Simulation summary

Buckingham (force field) run on anatase TiO2 in I41/amd, -2.4% biaxial strain in the (001) plane finished: volume = 11.1 Å^3/atom; vs measured: unstrained TiO2 (I41/amd): volume = 11.17 Å³/atom (diffraction)
PET-OMat-S (machine-learned potential) run on GeSi2Ti2Zr in Cmmm, #65, uniaxial [100] strain of +1.5% finished: volume = 16.5 Å^3/atom
r²SCAN run on Y2Sc3AlN6 (yttrium scandium aluminum nitride) in C2/m, #12, under an applied pressure of 10 GPa finished: volume = 11.5 Å^3/atom
GGA-PBEsol run on AsNb3P3Ta in Pmm2, #25, uniaxial [100] strain of -1.5% finished: volume = 15.8 Å^3/atom
r²SCAN run on cubic perovskite O3PbZr finished: volume = 14.3 Å^3/atom; vs measured: O3PbZr (Pbam): volume = 14.27 Å³/atom (100 K, diffraction)
GGA-PBEsol run on antifluorite Li2S in Fm-3m, #225 finished: volume = 15.1 Å^3/atom; vs measured: volume = 15.62 Å³/atom (diffraction)
GGA-PBEsol run on GeO6SnZn2 in C2/m, #12, uniaxial [001] strain of -1% finished: volume = 11.4 Å^3/atom
PET-OMat-S (machine-learned potential) run on ordered GaP0.875As0.125 in F-43m, #216, +2.25% equibiaxial strain in (111) finished: volume = 22.0 Å^3/atom